crystal	symmetry	case	experimental value	theory	remark	result
half-Heusler TiCoAs	-	under an applied pressure of 5 GPa	-	DFT-PBE	-	theoretical smallest direct gap 2.097 eV
rhombohedral WTiCAl	#160	-	-	PET-MAD-S 1.6 (machine-learned potential)	without LO-TO splitting	highest-frequency Γ mode without LO–TO splitting 648 cm^-1
ScSbSeTe2	-	freestanding sheet, in-plane strain: +2%, biaxial	-	DFT-PBEsol	-	directionally averaged hole effective mass (harmonic mean) 0.209 m_0; energy difference ΔE with respect to the unstrained lattice 5.884 meV/atom; average in-plane stress (tensile positive) 1.563 N/m
rhombohedral SnTe	#160	-	SnTe (rock salt, Fm-3m): zone-centre TO phonon 3.2 meV (4 K)	PET-OMAD-S (machine-learned potential)	without LO-TO splitting	highest-frequency Γ mode without LO–TO splitting 31 cm^-1
β-Sn3N4	#176	-	Sn3N4 (γ, spinel, Fd-3m): shear modulus 64 GPa (nanoindentation)	DFT (LDA)	-	G_VRH 43.89 GPa; aggregate Young's modulus Y (VRH) 118.3 GPa; single-crystal elastic constant C11 178.6 GPa; single-crystal elastic constant C12 119.9 GPa; single-crystal elastic constant C13 71.43 GPa
trigonal Pb3S2Se	#164	[0001] axis strained uniaxially by +0.75%	-	DFT-PBEsol	-	energy difference ΔE with respect to the unstrained lattice 0.233 meV/atom; uniaxial stress σ (positive in tension) 0.390 GPa
tetragonal SrAuSi3	#107	-	-	DFT-PBEsol	-	cell volume per atom 19.0 Å3/atom
hexagonal ZrN	#194	-	-	MACE-MPA-0 (machine-learned potential)	without LO-TO splitting	highest-frequency Γ mode without LO–TO splitting 375 cm^-1
rhombohedral ordered In0.5Ga0.5AlS3	#146	-	-	DFT-PBEsol	-	ΔE_f -0.82 eV/atom
rhombohedral BiVAl2O6	#146	-	-	DFT-PBEsol	-	net spin moment 0.20 Bohr magnetons per atom
α-SnSe	Pnma	-	a = 11.5, b = 4.15, c = 4.44 Å (orthorhombic GeS-type layered (gamma phase), ceramic, 300 K, Pnma setting, powder XRD, on the paper's own axes), density 6.179 g/cm³	rev-vdW-DF2	-	lattice parameter a 11.69 Å; lattice parameter b 4.198 Å; unit-cell edge length c 4.462 Å; mass per unit volume 5.996 g/cc; mean nearest-neighbor separation 2.780 Å; minimum distance from Sn to its nearest neighbors 2.780 Å
Pb3HfSn2O9	Cmmm	-	-	MACE-MPA-0 (machine-learned potential)	-	cell volume per atom 14.1 Å3/atom
Ti2Ru4PtAl3	R3m	+3% uniaxial strain along [0001]	-	r2SCAN+rVV10	-	cell volume per atom 14.0 Å3/atom
BiTe	P-3m1	on the lattice of SbTe	-	rVV10	-	G_VRH 25.65 GPa; aggregate Young's modulus Y (VRH) 65.91 GPa; single-crystal elastic constant C11 87.32 GPa; single-crystal elastic constant C12 27.60 GPa; single-crystal elastic constant C13 40.35 GPa; single-crystal elastic constant C33 68.32 GPa
hexagonal AgAuSe	#194	-	-	DFT-PBEsol	without LO-TO splitting	highest-frequency Γ mode without LO–TO splitting 94 cm^-1
monoclinic Mg3GeO4	#8	-	-	rev-vdW-DF2	-	minimum distance from Mg to its nearest neighbors 1.982 Å; first-shell Mg bond distance (max.) 2.228 Å
spinel CdCr2S4	#227	-	ordered moment 3 μB (normal cubic spinel, single crystal, for Cr, 2 K, SQUID magnetometry)	PBE0	-	max. atomic spin moment m_s 2.872 μ_B
Al3InN4	P-43m	at 3 GPa	-	PBE+D4	-	theoretical energy gap 2.58 eV
W2Mo2Ge3Si5	Pm	-	-	MACE-MPA-0 (machine-learned potential)	-	compression modulus 226 GPa
trigonal Na6TiMn2F18	#164	-	-	PBE+U	-	lattice parameter a 9.636 Å; unit-cell edge length c 4.645 Å
zinc-blende GeC	-	-	-	HSE06+D3(BJ)-ATM	-	theoretical energy gap 2.42 eV
2H-WSSe	-	+2% biaxial strain parallel to (0001), zero out-of-plane strain	WSSe (Janus 2H-type monolayer, P3m1): highest zone-centre phonon 423 cm⁻¹ (monolayer, 10 K, Raman)	r2SCAN+D3(BJ)	without LO-TO splitting	highest-frequency Γ mode without LO–TO splitting 414 cm^-1
TaNb3N4	Pm	+0.5% uniaxial strain along [010]	-	DFT (LDA)	-	DOS within ~0.2 eV of E_F 0.297 states/eV per atom
HT-clinoenstatite MgSiO3	-	biaxially strained by +1.5% in the (001) plane	unstrained MgSiO3 (Pbca): volume 10.42 Å³/atom (diffraction)	PET-MAD-S 1.6 (machine-learned potential)	-	cell volume per atom 11.0 Å3/atom